Calculated properties

Within PBEsol+DMFT, Rb3NiO2 in P42/mnm is found to have a theoretical energy band gap of 2.52 eV.

Within GFN1-xTB (tight binding), B3N2As in Fmm2 is found to have a theoretical energy band gap of 0.00 eV.

MnPd in P4/mmm (at 6 gigapascals) was studied in DFT-r2SCAN (remark: not the ground state; doubtful: it relaxed to a cell whose proportions differ from the given one's by over 8%), where its theoretical energy band gap equals 0.00 eV.

Within DFT-HSE06, hexagonal CrSi2 (-0.5% uniaxial deformation along [0001]) is found to have a theoretical energy band gap of 1.22 eV. As measured, unstrained CrSi2 (P6222) has a band gap of 0.34 eV (300 K, bulk sample).

ZnSiSbAs in I212121 was studied in r2SCAN0, where its theoretical energy band gap equals 1.86 eV.

Within DFT-r2SCAN, Li2HgSiSe3Te in Cm is found to have a theoretical energy band gap of 1.35 eV.

MgAg2SnS4 in P-42m was studied in WC, where its theoretical energy band gap equals 0.52 eV.

tetragonal pentaerythritol (C5H12O4) was studied in DD-RSH-CAM, where its theoretical energy band gap equals 9.74 eV.

Pd2Zn3 in P-3m1 (+3% biaxial strain in the (0001) plane, other dimensions held) was studied in LDA (VWN), where its theoretical energy band gap equals 0.00 eV.

CuHg2AlTe4 in Pmn21 was studied in DFT-HSE06, where its theoretical energy band gap equals 0.97 eV.

Within DFT-HSE06, Ti2MnPt2CoAl2 in C222 (C222 site ordering) is found to have a theoretical energy band gap of 0.00 eV.

In2Al5Sb6As in R3m (-4.5% biaxial strain in the (0001) plane, other dimensions held) was studied in PBEsol0, where its theoretical energy band gap equals 1.45 eV.

Within PBEsol+DMFT, FeAuAs4 in P2/m is found to have a theoretical energy band gap of 0.00 eV.

Within DFT-HSE06, NiAu3InBi in P3m1 is found to have a theoretical energy band gap of 0.00 eV.

Zr2TiV6Mn3 in Immm (-0.5% uniaxial deformation along [001]) was studied in BLYP, where its theoretical energy band gap equals 0.00 eV.

ScAuSn in P-6m2 was studied in HSEsol, where its theoretical energy band gap equals 0.00 eV.

V3Ga in P63/mmc was studied in HISS, where its theoretical energy band gap equals 0.00 eV. As measured, V3Ga (phase not stated) has a band gap of 0 eV (a metal, no gap).

Within r2SCAN+rVV10, VPt2Se3Te3 in Cm is found to have a theoretical energy band gap of 0.00 eV.

Ni7Ge in P-6m2 (+3.6% equibiaxial strain in (0001)) was studied in HISS, where its theoretical energy band gap equals 0.00 eV.

Within HSE03, PtPdSi4 in R-3m is found to have a theoretical energy band gap of 0.00 eV.

Within r2SCAN+D3(BJ), ordered GaTe0.625Se0.375 in Pm (ordered, space group Pm, 53% unlike pairs) is found to have a theoretical energy band gap of 0.78 eV.

Hf2CSe in P63/mmc (+0.8% equibiaxial strain in (0001)) was studied in SCAN, where its theoretical energy band gap equals 0.00 eV.

Pb3CdSSe3 in Imm2 was studied in M06-SX, where its theoretical energy band gap equals 1.50 eV.

Within DFT-HSE06, Mg6SnO8 in Fm-3m (-0.75% equibiaxial strain in (001)) is found to have a theoretical energy band gap of 5.62 eV.

ordered Hf0.5Zr0.25Ti0.25O2 in C2/m (+1.5% biaxial strain in (001), no Poisson relaxation) was studied in evGW0@r2SCAN, where its theoretical energy band gap equals 4.66 eV.

Within DFT (LDA), SnPt3S8 in C2/m (+2.4% equibiaxial strain in (100)) is found to have a theoretical energy band gap of 0.41 eV.

Sn2Si4C5Ge in Pmm2 (at 5 gigapascals) was studied in DFT-HSE06, where its theoretical energy band gap equals 0.00 eV.

Within AM05, FeAg2ZnO4 in P2/m (collinear up-up-down state) is found to have a theoretical energy band gap of 0.00 eV.

InAl2NSb2 in Cm was studied in MS-PBEl, where its theoretical energy band gap equals 0.00 eV.

Within vdW-DF2, Cu3AgSn5 in I-4m2 is found to have a theoretical energy band gap of 0.00 eV.

Within DFT (LDA), Ca2Cu6P5 in I4/mmm (-2.4% biaxial strain in the (001) plane) is found to have a theoretical energy band gap of 0.00 eV. In the lab, unstrained Ca2Cu6P5 (I4/mmm) shows a band gap of 0 eV (a metal, no gap).

beta-Zr in Im-3m was studied in DFT-HSE06, where its theoretical energy band gap equals 0.00 eV. In experiments on it, the band gap is 0 eV (β (bcc), metallic, no gap).